Simulation summary

Compound	Space group	Functional	Result	measured
MgTe	R-3m	HSE06	calculated least direct gap 2.55 eV	MgTe (F-43m): band gap = 3.5 eV (quoted in the Experimental column of Table 1)
LiMoO2	P-1	HSE06	calculated least direct gap 2.08 eV; density 6.15 g/cm³; energy above competing phases 5 meV/atom	-